r2SCAN+rVV10 run on 1T-PtSe2 (P-3m1) (remark: doubtful) finished: DOS within ~0.2 eV of EF = 0.190 states/eV per atom, avg. Fermi velocity vF = 4.291 10⁵ m/s
DFT-r2SCAN run on cubic trisodium antimonate (P-43n) finished: hole effective mass mh* harmonically averaged over directions = 3.170 m₀
GFN1-xTB (tight binding) run on InGa2AlAs4 (P-4m2), -3.6% uniaxial strain along [100], other dimensions held finished: strain energy per atom = 9.840 meV/atom, uniaxial stress (+ tensile, − compressive) = -3.785 GPa
DFT-PBE run on orthorhombic NiPdPtCo (Cmmm) finished: lattice parameter along the a axis = 7.505 angstrom, length of lattice vector b = 10.68 angstrom, lattice parameter c = 2.683 angstrom, D_calc = 12.95 g/cc, average distance from each atom to its closest neighbor = 2.567 angstrom, minimum first-shell coordination distance d_min of Pd = 2.575 angstrom
PET-OMAD-S+D3(BJ) (machine-learned potential) run on PbGeAs2 (R3m) finished: c11 = 56.31 GPa, c12 = 19.30 GPa, c13 = 10.76 GPa, c33 = 59.39 GPa, c44 = -13.06 GPa
DFT-PBEsol run on monoclinic Sn2AlAgLa4 (C2/m) finished: ΔHf = -0.55 eV per atom
rigid-ion Morse (force field) run on MgZn3O4 (I-42m), -1.5% biaxial strain in the (100) plane finished: strain energy per atom = 1.361 meV/atom, mean in-plane stress (negative in compression) = -1.282 GPa
DFT-PBEsol run on monoclinic Sb4SeS (Pc), lattice parameters set to Bi4SeS values finished: DOS within ~0.4 eV of EF = 0.490 states/eV per atom
HSE06@PBE run on trigonal Ga6PN5 (P31m), (0001)-plane biaxial strain: +0.5% finished: theoretical E_gap = 2.42 eV
r2SCAN0 run on PbZnS2 (R-3m) (remark: doubtful: the step to a band edge, which was taken from another method's bands, may not hold here) finished: theoretical Eg^dir = 2.359 eV
DFT-PBEsol run on trigonal Zn2SSe (P3m1), +3% [11-20] uniaxial strain finished: hole effective mass mh* harmonically averaged over directions = 0.357 m₀, strain energy per atom = 4.562 meV/atom, uniaxial stress (+ tensile, − compressive) = 2.427 GPa
DFT-PBEsol run on orthorhombic TaVGe4 (Pmc21) finished: volume per atom = 15.8 A^3/atom
PW91 run on In2TeSe, isolated sheet, uniaxial ΔL/L0 = +2% along the in-plane direction orthogonal to a shortest lattice vector (remark: without LO-TO splitting) finished: highest phonon wavenumber at q = 0 (without LO–TO splitting) = 207 cm^-1
DFT-PBE run on GaIn3Te4, isolated sheet, lattice parameters set to In3GaSe4 values finished: average distance from each atom to its closest neighbor = 2.718 angstrom, separation of the outermost nuclei along the surface normal = 5.948 angstrom, ⟨dNN⟩ (Te site, 3-fold coordination) = 2.773 angstrom
LAK run on Zr2V3W4Mo (Cmm2), +3% uniaxial strain along [010], other dimensions held finished: DOS within ~0.2 eV of EF = 0.907 states/eV per atom
DFT-PBEsol run on monoclinic NbTaO5 (Pm), +1% [001] uniaxial strain finished: theoretical Eg^dir = 2.778 eV
DFT-PBEsol run on fluorite-type cobalt disilicide (Fm-3m), (001)-plane biaxial strain: +0.8% finished: DOS within ~0.2 eV of EF = 0.343 states/eV per atom, avg. Fermi velocity vF = 7.461 10⁵ m/s, strain energy per atom = 1.133 meV/atom, mean in-plane stress (negative in compression) = 1.862 GPa
PET-OMat-S (machine-learned potential) run on NiAs-type ZrTe (P63/mmc) finished: volume per atom = 24.1 A^3/atom; vs measured: volume = 22.49 Å³/atom (diffraction)
HSE06@PBE run on rhombohedral In3GaZn2O8 (R-3m), (0001)-plane biaxial strain: +1.2% finished: theoretical Eg^dir = 2.888 eV
EAM (force field) run on trigonal AlNiCo (P3m1) (remark: doubtful: it relaxed to a cell whose proportions differ from the given one's by over 8%) finished: volume per atom = 12.6 A^3/atom
PET-MAD-S 1.6 (machine-learned potential) run on orthorhombic Sn3GeO8 (Immm), +0.75% [010] uniaxial strain finished: strain energy per atom = 0.701 meV/atom, uniaxial stress (+ tensile, − compressive) = 2.554 GPa
PET-OMat-S (machine-learned potential) run on hexagonal ScCsCl3 (P63/mmc) finished: volume per atom = 30.9 A^3/atom; vs measured: volume = 28.28 Å³/atom (diffraction)
DFT-PBE run on hexagonal AlV2Ti2N3 (P63mc), pressurized to 8 GPa finished: volume per atom = 10.5 A^3/atom
RPBE+D3 run on Mg2GeSiO6 (Cc) finished: theoretical Eg^dir = 3.694 eV
DFT-HSE06 run on tungsten disulphide, isolated sheet, under an in-plane biaxial strain of +1% finished: electron affinity (EA) = 3.99 eV
DFT-PBEsol run on triclinic Mo2GaLiO8 (P-1), (010) biaxial strain, ε∥ = -3.6%, ε⊥ = 0 (remark: doubtful: two programs disagree under PBEsol) finished: hole effective mass mh* harmonically averaged over directions = 4.466 m₀
DFT-r2SCAN run on Mg2Cd3Hg3Se8 (P222) finished: volume per atom = 28.5 A^3/atom
DFT-PBE run on Mg2Cd2HgSe5 (P3m1), -1.5% biaxial strain in the (11-20) plane finished: strain energy per atom = 2.662 meV/atom, mean in-plane stress (negative in compression) = -0.907 GPa
DFT (LDA) run on orthorhombic TaHfSi4 (Pmma), lattice parameters set to TiTaSi4 values finished: DOS within ~0.4 eV of EF = 0.350 states/eV per atom
DFT-PBEsol run on rhombohedral AlGaIn2O6 (R3), pressurized to 6 GPa finished: theoretical Eg^dir = 2.490 eV
PW91 run on Sn3PtS7Se (R3m), +1% uniaxial strain along [0001], other dimensions held (remark: doubtful) finished: electron effective mass m* = 0.53 m₀
DFT-PBE run on GeSb (Fm-3m), +3% biaxial strain in the (001) plane, other dimensions held (remark: doubtful) finished: Fermi-level density of states = 0.568 states/eV per atom